DFT results

half-Heusler MnNiSb
functional: vdW-DF2
average volume per atom: 19 Å^3/atom
experiment: volume = 17.29 Å³/atom (diffraction)

cubic Sc2O3 [Ia-3]
functional: GGA-PBEsol
average volume per atom: 12 Å^3/atom
experiment: volume = 11.92 Å³/atom (diffraction)

δ-AuSn [P63/mmc]
functional: r2SCAN meta-GGA
average volume per atom: 23 Å^3/atom
experiment: volume = 22.35 Å³/atom (diffraction)

Cs2SnI6 [Fm-3m]
functional: BEEF-vdW
average volume per atom: 50 Å^3/atom
experiment: volume = 43.67 Å³/atom (293 K, diffraction)

Au₂HfAl [Fm-3m]
functional: MS2
average volume per atom: 17 Å^3/atom

hexagonal Pd₂Ge [P-62m]
functional: r2SCAN meta-GGA
average volume per atom: 15 Å^3/atom

AgCd2GaS4 [Pmn21]
functional: GGA-PBE
average volume per atom: 24 Å^3/atom
experiment: volume = 23.30 Å³/atom (293 K, diffraction)

Cd4As2Br3 [Pa-3]
functional: optB86b-vdW
average volume per atom: 28 Å^3/atom
experiment: volume = 27.95 Å³/atom (150 K, diffraction)

Ca4GdO(BO3)3 [Cm]
functional: PBE+D3
average volume per atom: 13 Å^3/atom
experiment: volume = 12.49 Å³/atom (diffraction)

Lu5Sn3 [P63/mcm]
functional: r²SCAN0
average volume per atom: 26 Å^3/atom

LuSi [Cmcm]
functional: GGA-PBE
average volume per atom: 20 Å^3/atom

hcp Re
functional: r²SCAN+rVV10
average volume per atom: 15 Å^3/atom
experiment: volume = 14.71 Å³/atom (diffraction)